Compound  Symmetry  System  Functional  V/N [Å³/atom]  measured
cubic perovskite BaSiO3  -  -  MACE-MPA-0 (machine-learned potential)  11.4  -
CsRbHfCl2I4  Cm, no. 8  -  MS0  40.9  -
BaAs2P  C2/m  -  MACE-MPA-0 (machine-learned potential)  27.3  -
HfNbCN  Pmma  -  PET-MAD-S 1.6 (machine-learned potential)  11.5  -
Cu2ZnHfS2Te2  Fmm2  at 4 GPa  HISS  22.6  -
SrAlInSnO6  R3, no. 146  -  LDA  13.9  -
ScInS3  P2_1/m, no. 11  +0.75% uniaxial strain along [010]  PET-OMat-S+D3(BJ) (machine-learned potential)  23.6  -
BaMgO2  P3121  -  rigid-ion Morse (force field)  17.4  -
Mg2ZnAs2  P3m1, no. 156  -1.5% biaxial strain in the (0001) plane  r2SCAN  19.5  -
Hf3CO2  Immm, no. 71  -  OFR2  11.8  -
W3Rh5  Amm2, no. 38  -  HSE12  14.1  -
Cs3K3Br2ClI3  Cm, no. 8  -  PBEsol  43.6  -
SiC  P3m1, no. 156  +3% uniaxial strain along [11-20]  HSE06  10.5  unstrained SiC (R3m): volume 10.33 Å³/atom (diffraction)
alpha-Bi2SeO5  Aem2  +1.6% uniaxial strain along [001]  r2SCAN+D3(BJ)  15.9  unstrained Bi2SeO5 (Aem2): volume 15.91 Å³/atom (293 K, diffraction)
TiMg  P4/nmm, no. 129  -  r2SCAN  19.5  -
SrPdP  I4_1md, no. 109  -1% uniaxial strain along [100]  MS2  21.5  -